First-principles data

MgLuNO [P4/mmm] | HSE06 | volume 12.0 Å3/atom
RbNaS [F4̄3m] | PET-MAD-S 1.6 (machine-learned potential) | volume 32.2 Å3/atom [experimental value: RbNaS (P4/nmm): volume = 27.78 Å³/atom (diffraction)]
Cs₂ThI₄Br₂ [C2/m] | PBEsol | volume 44.0 Å3/atom
Nb₂CuCS₂ [P3m1] | HSE06 | volume 14.6 Å3/atom
RbK2P [Fm-3m] | PBEsol | volume 30.9 Å3/atom
Zn₃SeTe₂ [I4̄m2] | PBEsol+D3 | volume 25.2 Å3/atom
FrK2TaO4 [I-42m] | PBEsol | volume 21.6 Å3/atom
Ta3Pd2 [I4/mmm] | r2SCAN+SOC | volume 16.7 Å3/atom